Calculated properties

Formula, Symmetry, System, Method, Remark, Result, observed
Ti3Zn, Pm-3m, -, PBE+SOC, doubtful, avg. Fermi velocity v_F 1.903 10⁵ m/s, -
Ta4Ti2C3N3, P-62m, -, SevenNet-l3i5 (machine-learned potential), -, volume per atom 11.0 Å³/atom, -
NbTaSc2N4, P3m1, "P3m1 site ordering, fraction of unlike pairs = 20%", GGA-PBE, -, volume per atom 11.0 Å³/atom, -
Co10NiCu, P3m1, -, WC, -, electronic DOS in a window of about ±0.4 eV centered on the Fermi energy 0.968 states/eV per atom; spin polarization near the Fermi level -56.96 %; largest atomic spin magnetic moment 1.718 μ_B, -
Y2ScLaO6, R3, using the LaScBi2O6 cell parameters, GGA-PBE, -, lowest optical-branch frequency at the BZ center (negative for an imaginary mode) 98.43 cm^-1; direction-averaged optical dielectric constant 4.443; n_∞ (orientational average) 2.108; birefringence (n_e − n_o) -0.073, -
ZnPbCs2Br6, Pmm2, -, BLYP+D3, -, m_e* 0.37 m_e, -
HfNiO3, R3c, -, GGA-PBE, -, net magnetic moment μ 0.00 μB/atom, -
PbTiCSn, P3m1, -, PET-OMat-S (machine-learned potential), without LO-TO splitting, highest-frequency Γ mode without LO–TO splitting 609 cm^-1, -
VFeSi, Pnma, -, GGA-PBE, -, net magnetic moment μ 0.11 μB/atom, -
InGaPAs, R3m, +1.5% biaxial strain in the (0001) plane, DFT-LDA, -, volume per atom 24.3 Å³/atom, -
AlMoTiC, P-3m1, +2% (0001) biaxial strain, PET-OMat-S (machine-learned potential), -, E_strain 10.66 meV atom⁻¹; mean in-plane stress σ_∥ (positive = tensile) 6.105 GPa, -
Fe3Rh, Fm-3m, -, WC, -, electronic DOS in a window of about ±0.2 eV centered on the Fermi energy 0.720 states/eV per atom; avg. Fermi velocity v_F 2.707 10⁵ m/s; spin polarization near the Fermi level 4.46 %; largest atomic spin magnetic moment 2.749 μ_B, -
MoHfTe4, Pm, using the TiMoTe4 cell parameters, PBE+D3(BJ), -, calculated band gap E_g 0.00 eV, -
elemental silicon (Si), -, -, GW (G₀W₀@PBE), -, calculated lowest direct band-gap energy E_dir 3.226 eV, "smallest direct gap 3.37 eV (0 K, at Gamma point)"
TlSbS3, Pnma, -, r²SCAN, -, formation enthalpy -0.23 eV atom⁻¹, -
SiO2, I4/mmm, +1% biaxial strain in the (001) plane, non-SCC DFTB (tight binding), -, volume per atom 16.9 Å³/atom, unstrained SiO2 (P3221): volume 12.56 Å³/atom (diffraction)
Ru3NaSi2, P6/mmm, -, r²SCAN, -, net magnetic moment μ 0.39 μB/atom, -
Zr2Se3Te, P-3m1, -, GGA-PBE, -, electronic DOS in a window of about ±0.4 eV centered on the Fermi energy 0.229 states/eV per atom, -
AlY3N4, Cmmm, "Immm site ordering, fraction of unlike pairs = 42%", PBE0@PBE, -, calculated band gap E_g 2.15 eV, -
TiMg2GeO6, R3, -, LAK, -, calculated lowest direct band-gap energy E_dir 3.820 eV, -
WSiC2, Cm, -, r²SCAN, -, formation enthalpy 0.26 eV atom⁻¹, -
Tl2ClI, -, "2D form, biaxial strain ε_∥ = +6%", DFT-LDA, doubtful, valence band maximum below the vacuum level 5.41 eV, -
K2Te3, Pnma, +2.25% biaxial strain in the (001) plane, PBE+D3(BJ), -, E_strain 3.359 meV atom⁻¹; mean in-plane stress σ_∥ (positive = tensile) 0.659 GPa, -
Sb4OSe4Te, Cm, -, PBE+D3(BJ), -, volume per atom 26.4 Å³/atom, -
NbDySrBaO6, F-43m, -, GGA-PBE, -, formation enthalpy -3.03 eV atom⁻¹, -
2H-gallium monoarsenide, -, at 2 gigapascals, HSE, -, calculated band gap E_g 1.55 eV, "GaAs (cubic, F-43m) at ambient pressure: band gap 1.35 eV"
Co9NbTaTi, P4mm, +1.5% (110) biaxial strain, GGA-PBEsol, -, electronic DOS in a window of about ±0.4 eV centered on the Fermi energy 1.191 states/eV per atom; E_strain 7.844 meV atom⁻¹; mean in-plane stress σ_∥ (positive = tensile) 7.487 GPa, -
germanium(II) fluoride (GeF2), P212121, "+1% (100) biaxial strain, out-of-plane dimension fixed", rev-vdW-DF2, -, mean nearest-neighbor separation 1.905 Å; shortest F–neighbor distance in the first coordination shell 1.898 Å; longest F–X distance (X = first-shell neighbor) 1.918 Å, -
Sr2CuCBr, P4/mmm, -, PET-OMAD-S (machine-learned potential), -, lowest optical-branch frequency at the BZ center (negative for an imaginary mode) 20.58 cm^-1, -
ZnHgS2, P63mc, -, HSE, -, calculated lowest direct band-gap energy E_dir 1.141 eV, -
AuCuSnBi, P3m1, -, r²SCAN, -, electronic DOS in a window of about ±0.2 eV centered on the Fermi energy 0.424 states/eV per atom, -
NbMoHfN3, Imm2, at 16 gigapascals, GGA-PBEsol, -, volume per atom 10.2 Å³/atom, -